DFT results

crystal, space group, system, functional, remark, result, experimental value
Y7Ni2Se2, Imm2, -, PET-OMat-S (machine-learned potential), -, volume 24.6 A^3/atom, -
RuWPt4Al8, C2/m, -, PET-OMat-S (machine-learned potential), -, Hill-averaged shear modulus GH 71.14 GPa; Young's modulus (Voigt–Reuss–Hill average) 185.3 GPa; highest zone-center phonon frequency of the computed cell 358.6 1/cm; mixing enthalpy with respect to R-3m RuPt2Al4 and R-3m WPt2Al4 3.256 meV atom⁻¹; polycrystalline Poisson's ratio ν (Hill average) 0.303; polycrystalline longitudinal sound velocity 5.094 km/s, -
Ga3Al3P4As2, Cm, "neutral Ga vacancy (site 3 of 3), 36-atom cell", r²SCAN+D3(BJ)-ATM, "doubtful: the moment doesn't fit the electron count, so bands are partly filled on this k-mesh", net magnetic moment of the simulation cell (spin only) 1.222 Bohr magnetons; highest spin magnetic moment among all atomic sites 0.361 Bohr magnetons, -
Ti2Se3, P2_1/m, "neutral Ti interstitial (Ti_i), 30-atom simulation cell, Se-rich chemical potentials", AM05, doubtful: it includes the strain energy of another functional's geometry, formation energy E_f 2.07 eV, -
K4AgAu3C8, Fmmm, -, DFT (r2SCAN), -, me* 0.30 m_e, -
KFeMo2O8, P-3, "neutral Fe-on-Mo antisite (FeMo), cell size N_atoms = 36", r²SCAN+rVV10, -, net magnetic moment of the simulation cell (spin only) 17 Bohr magnetons; highest spin magnetic moment among all atomic sites 4.008 Bohr magnetons, -
MgY4AuZn2, R-3m, "In-on-Mg substitution (InMg), substitution level 1/4", hybrid DFT (HSE06), -, density of states within about 0.4 eV of the Fermi energy 0.555 states/eV per atom, -
(10-10) PtAgBi2 surface, P-3m1, film thickness 7.7 Å, r²SCAN+SOC, -, density of states within about 0.2 eV of the Fermi energy 0.551 states/eV per atom, -
Na4MgSi2Se6, C2, "neutral missing Na atom (VNa) (site 3 of 4), 26-atom cell, chemical potentials of the pure elements", TM, doubtful: it includes the strain energy of another functional's geometry, formation energy E_f 2.92 eV, -
(100) Ag2CdSiTe4 surface, I-42m, film thickness 12.5 Å, DFT-PBEsol, -, ionization energy 5.42 eV, -
RuPt4NiGe4, Amm2, "neutral missing Ge atom (VGe) (next to 1 Ni and 6 Pt), cell size N_atoms = 30", HISS, -, density of states within about 0.4 eV of the Fermi energy 0.245 states/eV per atom, -
La2YSn, P4/mmm, -, hybrid DFT (HSE06), -, single-crystal elastic constant C33 76.81 GPa; single-crystal elastic constant C44 39.15 GPa; polycrystalline Poisson's ratio ν (Hill average) 0.245, -
PbSnO3, P4mm, -, TPSS, -, volume 13.9 A^3/atom, PbSnO3 (Fd-3m): volume 15.39 Å³/atom (diffraction)
Mn4Al3Zn, Im-3m, -, DFT-PBEsol, -, orbital moment of the most magnetic element 0.035 Bohr magnetons, -
InBiO2, R-3m, -, DFT-PBEsol, -, density of states within about 0.2 eV of the Fermi energy 0.151 states/eV per atom; average Fermi velocity 12.29 10⁵ m/s, -
YAu3, Pmmn, "Ga-on-Au substitution (GaAu) (site 1 of 2), substitution level 1/24", DFT (r2SCAN), -, ΔE_sub 0.28 eV, -
BiTe2, C2/m, "sheet, 3 layers", HSE06+D3(BJ), -, theoretical smallest direct gap 0.943 eV; hole effective mass mh* harmonically averaged over directions 0.154 m_e, -
Co2Pt, -, "(001) film, about 11 Å thick", hybrid DFT (HSE06), -, total magnetic moment per atom 1.51 μB/atom, -
Ni2Si, P4/nmm, "(100) surface, 8.5 Å film", DFT-PBEsol, -, work function 4.86 eV, Ni2Si (Pnma): work function 4.94 eV
VRhSb, F-43m, "neutral missing Rh atom (Va_Rh), 24-atom cell, chemical potentials of the pure elements", r²SCAN+rVV10, -, formation energy E_f 1.05 eV, -
(001) YScIr surface, Pnma, film thickness 8.6 Å, r²SCAN+rVV10, -, work function 3.11 eV, -
Sc5ZrRu6, C2/m, -, DFT (LDA), -, density of states within about 0.4 eV of the Fermi energy 0.846 states/eV per atom, -
Y4AsP2, P21/m, "Ta substituting for Y (next to 4 P), 1 in 16", DFT (r2SCAN), -, density of states within about 0.4 eV of the Fermi energy 0.578 states/eV per atom, -
RuAl5, I4/mcm, -, DFT (r2SCAN), -, density of states within about 0.4 eV of the Fermi energy 0.419 states/eV per atom, -